Li2AgPb (F-43m)
functional: RPBE+SOC
cell volume per atom: 20.1 Å³/atom
observed: volume = 18.61 Å³/atom (diffraction)